Calculated properties

ThCr2Si2-type BaPd2As2 in I4/mmm; PET-OMAD-S (machine-learned potential); mean atomic volume: 20.6 Å³ per atom
SnGeSi₄ in Imm2; GGA-PBEsol; mean atomic volume: 22.5 Å³ per atom
half-Heusler MnNiAs; SevenNet-0 (machine-learned potential); mean atomic volume: 14.5 Å³ per atom
HfMoAs4 in Cm; MACE-MPA-0 (machine-learned potential); mean atomic volume: 18.3 Å³ per atom
CaF2-type NiSi₂; GGA-PBEsol; mean atomic volume: 13.1 Å³ per atom [measured: volume 13.17 Å³/atom (diffraction)]
NbHf₂VO₈ in C222; MACE-MPA-0 (machine-learned potential); mean atomic volume: 13.7 Å³ per atom
Mg₃Zn₂O₅ in C2/m; rigid-ion Morse (force field); mean atomic volume: 9.3 Å³ per atom
Cu2O in Pn-3m; GGA-PBE; mean atomic volume: 13.2 Å³ per atom [measured: volume 12.96 Å³/atom (diffraction)]
AlGa₂B₃N₆ in Cm; GGA-PBEsol; mean atomic volume: 8.4 Å³ per atom
SnGeO₄ in I4₁/a; rigid-ion Morse (force field); mean atomic volume: 10.9 Å³ per atom
Na₂MnTa₃O₈ in R3m; GGA-PBEsol; mean atomic volume: 12.4 Å³ per atom
ScGa₃C₃ in P6̄m2; PET-MAD-S 1.6 (machine-learned potential); mean atomic volume: 14.1 Å³ per atom
wurtzite MgO in P6₃mc; rigid-ion Morse (force field); mean atomic volume: 12.1 Å³ per atom [measured: MgO (Fm-3m): volume 9.34 Å³/atom (diffraction)]
KNaAu2 in P4/mmm; PET-OMAD-S (machine-learned potential); mean atomic volume: 25.0 Å³ per atom
α-CsHF2 in I4/mcm; PBE+D3(BJ); mean atomic volume: 19.1 Å³ per atom
HgTe in F-43m; RPBE; mean atomic volume: 38.1 Å³ per atom [measured: volume 33.70 Å³/atom (diffraction)]
TaNbTi₆Si₈ in Fmmm; GGA-PBE; mean atomic volume: 15.0 Å³ per atom
MoW₂S₆ in Cm; SevenNet-0+D3(BJ) (machine-learned potential); mean atomic volume: 17.3 Å³ per atom
Th2S3-type Ti₂O₃; PET-OMAD-S (machine-learned potential); mean atomic volume: 8.8 Å³ per atom [measured: Ti2O3 (R-3c): volume 10.53 Å³/atom (diffraction)]
SnPb₂Si₃Ge₆ in P31m; r²SCAN; mean atomic volume: 25.8 Å³ per atom
Li₂BiSbO₆ in R3; vdW-DF-cx; mean atomic volume: 12.3 Å³ per atom
LaAuSb₂ in P4/nmm; DFT-LDA; mean atomic volume: 24.8 Å³ per atom [measured: volume 25.66 Å³/atom (diffraction)]
ZrScAg3Hg3 in Pm; MACE-MPA-0 (machine-learned potential); mean atomic volume: 20.4 Å³ per atom
CdSnSiGeO₇ in P1; r²SCAN; mean atomic volume: 12.5 Å³ per atom